DFT results

crystal; space group; case; theory; remark; result; measured
IrMgSr2O6; Fm-3m; -1% (111) biaxial strain; DFT (PBE); -; theoretical VBM–CBM gap 0.00 eV; -
hexagonal InGaO3; P63/mmc; -; DFT-LDA; -; directionally averaged hole effective mass (harmonic mean) 1.574 mₑ; -
AlScGa2O6; P1; +0.5% (100) biaxial strain; r2SCAN meta-GGA; -; conduction-band effective mass 0.37 mₑ; -
Cu2O; R-3m; -; DFT (PBEsol); -; volume per atom 20.2 A^3/atom; Cu2O (Pn-3m): volume = 12.96 Å³/atom (diffraction)
AlBAs2; R3m; -; optB88-vdW; -; θD from elastic constants 462.9 K; -
ZnS; P63/mmc; -; DFT (PBEsol); -; theoretical minimum direct band gap 1.751 eV; ZnS (β, F-43m): band gap = 3.6 eV (0 K)
TaZrSi4; F222; -; PET-OMAD-S (machine-learned potential); -; "G_Hill 106.5 GPa; Young's modulus E in the Hill approximation 258.1 GPa"; -
PbSrO2; R-3m; at 4 GPa; DFT (PBE); -; "elastic constant C33 161.7 GPa; elastic constant C44 56.30 GPa"; -
K5ClBr4; I4/mmm; -; PBEsol+D3; -; volume per atom 34.2 A^3/atom; -
Mn3CoTe4; P-3m1; -; DFT (PBE); not the ground state; E_f -0.04 eV/atom; -
CuPtCoTi; Pmmm; -; EAM (force field); doubtful: it relaxed to a cell whose proportions differ from the given one's by over 8%; volume per atom 13.4 A^3/atom; -
Al4Ni2IrRu; R-3m; -; DFT (PBE); -; near-Fermi-level density of states (DOS, window half-width ≈ 0.2 eV) 0.547 states/eV per atom; -
Fe4K2O7; P-31m; -; r2SCAN meta-GGA; -; theoretical band gap on the k-point mesh, which may exceed the true gap (0 if below 0.1 eV) 1.47 eV; -
LaSbAl2O6; R32; lattice fixed to that of LaSbFe2O6; DFT (PBEsol); -; "average nearest-neighbor distance ⟨dNN⟩ 2.020 Å; mean distance d_avg of the 6 nearest atoms from the Al site 1.933 Å"; -
cubic perovskite HgCsF3; Pm-3m; +2.4% (001) biaxial strain; GW (G0W0@LDA); -; theoretical VBM–CBM gap 2.48 eV; -
Pb2CGe; Cm; -1% (100) biaxial strain; DFT (PBEsol); -; avg. in-plane stress (+ = tension) -0.853 GPa; -